Calculations on Y$_3$GaC$_3$ (space group No. 51) with r2SCAN meta-GGA yield a volume per atom of 17.8 Å³/atom. Calculations on LiGaH3 (space group P21/c) with r2SCAN meta-GGA yield a volume per atom of 11.7 Å³/atom. Calculations on C14 CaMg$_2$ with r2SCAN meta-GGA yield a volume per atom of 28.3 Å³/atom. As measured, it has a volume of 28.74 Å³/atom (293 K, diffraction). With r2SCAN meta-GGA, we obtain for Cr$_2$Ni$_9$Ir (space group No. 2) a volume per atom of 11.2 Å³/atom. Calculations on Y2Fe3Ir (space group P63/mmc) with r2SCAN meta-GGA yield a volume per atom of 17.2 Å³/atom. Calculations on BiF4Na (space group P4/mmm, tetragonal) with r2SCAN meta-GGA yield a volume per atom of 14.2 Å³/atom. With r2SCAN meta-GGA, we obtain for Li$_2$Pd$_3$Al (space group No. 164) a volume per atom of 13.2 Å³/atom. With r2SCAN meta-GGA, we obtain for Y$_2$AuZn$_{16}$ (space group No. 160) a volume per atom of 15.6 Å³/atom.